* monoclinic GeN4SiSn (Pm): DFT (PBE) lattice constant a 8.203 Å, lattice parameter b 3.146 Å, c-axis lattice parameter 8.267 Å
* cubic ordered InAs0.75P0.25 (P-43m): DFT (PBE) atomic volume 28.8 Å3/atom
* orthorhombic ordered YAlGe0.5Si0.5 (Amm2): SevenNet-0 (machine-learned potential) (remark: without LO-TO splitting) highest-frequency Γ mode without LO–TO splitting 277 cm-1
* orthorhombic SiTi (Cmmm), (010)-oriented surface, 12.5 Å slab: DFT (PBE) workfunction 3.56 eV
* WZ AsIn: HSE06+D3(BJ) calculated energy band gap 0.45 eV [measured: AsIn (wurtzite, P63mc): band gap 0.44 eV (nanostructure, 300 K, polarized photocurrent spectroscopy)]
* hexagonal BiMn (P6_3/mmc), (10-10)-oriented surface, 3.7 Å slab: DFT (PBE) net spin moment 1.79 μB/atom
* HfPtS4 (P2/m), sheet, 2 layers: r²SCAN+rVV10 (remark: doubtful: the cells may differ in a second way, such as a distortion that only some of them made, so their differences needn't come from the stated change) ionization potential (IP) 6.40 eV
* ReW2MoO12 (P4mm): MACE-MPA-0 (machine-learned potential) highest Γ-point phonon frequency of the simulation cell 977.0 cm-1
* cubic BaSnO3 (Pm-3m), neutral Ba vacancy, 35-atom cell: DFT (PBEsol) M_tot per cell 1.958 μB, maximum local spin moment 0.100 μB
* NaH (Fm-3m), (110) surface, 6.8 Å film: DFT (PBEsol) ionization potential (IP) 4.19 eV
* monoclinic ordered Sn0.5Ge0.5S0.5Se1.5 (Cm), nanosheet, 1 ML: PBE+D3(BJ) calculated energy band gap 0.31 eV
* Zr2CN (P-3m1), B substituting for C (site 2 of 2), 1 in 9: DFT (PBE) DOS near E_F (about ±0.4 eV) 0.239 states/eV per atom
* hexagonal Al4LaTi (P6/mmm), (11-20)-oriented surface, 8.9 Å slab: DFT (PBEsol) workfunction 4.02 eV
* cubic In (Im-3m), Cd_In, 1 out of 32: DFT (PBEsol) lattice constant a 3.720 Å, avg. dopant–NN distance (8 neighbors) 3.169 Å, per-atom volume change ΔV/V_0 -0.379 %
* tetragonal ClOY, neutral V_O, 24-atom supercell, referenced to the pure elements: DFT (PBEsol) (remark: doubtful: it includes the strain energy of another functional's geometry) E_f 6.67 eV
* monoclinic ordered W0.5Mo0.5S2 (Pm), nanosheet, 2-layer stack: optB88-vdW cleavage energy E_cl 0.46 J m-2
* tetragonal S2Si (I-42d), As_S, 6.25% As substitution: HSE06@PBE (remark: doubtful) calculated maximum bandgap in the neighbourhood of the Fermi energy 1.837 eV, calculated gap between the highest occupied and lowest unoccupied levels 1.837 eV
* monoclinic PtS3SeSn (Pm), nanosheet, 2-layer stack: DFT (LDA) (remark: doubtful) conduction band minimum below the vacuum level 5.40 eV
* trigonal Si2Sn (P-3m1), (11-20)-oriented surface, 6.2 Å slab, dangling bonds saturated with H: DFT (PBE) conduction band minimum below the vacuum level 3.38 eV
* monoclinic CuNi (C2/m), (100)-oriented surface, 12.1 Å slab: DFT (PBEsol) workfunction 5.16 eV
* orthorhombic HfMoO5 (Pmn2_1), (100)-oriented surface, 9.6 Å slab: DFT (PBEsol) ionization potential (IP) 6.97 eV
* monoclinic Ga6Se5Te (Cm), neutral Te_Se (site 5 of 5), 36-atom supercell: rev-vdW-DF2 calculated maximum bandgap in the neighbourhood of the Fermi energy 0.539 eV, calculated gap between the highest occupied and lowest unoccupied levels 0.539 eV
* In2SbAs (P-4m2): DFT (PBE) bulk modulus 42 GPa
* orthorhombic CrO4Ti (Cmmm), (010)-oriented surface, 13.0 Å slab: DFT (PBE) nearest-neighbor distance averaged over all atoms 1.881 Å, distance between the top and bottom atomic planes of the slab 12.26 Å, min. internuclear distance 1.796 Å